Calculated properties

1. cubic Ti₃InB [Pm3̄m, cubic]: HSE12 (remark: without LO-TO splitting) highest optical phonon frequency at Γ 711 cm⁻¹
2. tetragonal Ni₂PtCo [P4/mmm, tetragonal]: PBEsol (remark: without LO-TO splitting) highest optical phonon frequency at Γ 253 cm⁻¹
3. Sr2CuZnO4 [P4/mmm]: CHGNet 0.3.0 (machine-learned potential) (remark: without LO-TO splitting) highest optical phonon frequency at Γ 628 cm⁻¹
4. tetragonal TiPtZn [P4mm, tetragonal]: PET-OMat-S (machine-learned potential) (remark: without LO-TO splitting) highest optical phonon frequency at Γ 271 cm⁻¹
5. A15 V3Si [Pm-3n], -0.8% uniaxial strain along [111]: HSE06 (remark: without LO-TO splitting) highest optical phonon frequency at Γ 353 cm⁻¹
6. Al2STe2 [Imm2]: PBEsol (remark: without LO-TO splitting) highest optical phonon frequency at Γ 460 cm⁻¹
7. rhombohedral VS₂ [R3m, rhombohedral], uniaxially strained by -3.6% along [11̄00]: HSE06+D3(BJ) (remark: without LO-TO splitting) highest optical phonon frequency at Γ 493 cm⁻¹; vs lab value: unstrained VS2 (P-3m1): highest zone-centre phonon = 390 cm⁻¹ (powder, 5 K, far-infrared absorption in a CsI pellet)
8. Al4N3P [Pm]: r2SCAN (remark: without LO-TO splitting) highest optical phonon frequency at Γ 730 cm⁻¹
9. tetragonal TeO₂ [P4₂/mbc, tetragonal]: rVV10 (remark: without LO-TO splitting) highest optical phonon frequency at Γ 743 cm⁻¹; vs lab value: TeO2 (P41212): highest zone-centre phonon = 786 cm⁻¹ (at 85 K, by Raman scattering, on a single crystal)
10. orthorhombic Al₄NAs₃ [Amm2, orthorhombic], (010) biaxial strain, ε = +2%: PBEsol (remark: without LO-TO splitting) highest optical phonon frequency at Γ 547 cm⁻¹
11. tetragonal Nb₄Mn [I4/m, tetragonal], (001) biaxial strain, ε = +2%: HSE06 (remark: without LO-TO splitting) highest optical phonon frequency at Γ 241 cm⁻¹
12. tetragonal CdHg₃Te₄ [I4̄2m, tetragonal], external pressure of 1 GPa: LDA (remark: without LO-TO splitting) highest optical phonon frequency at Γ 165 cm⁻¹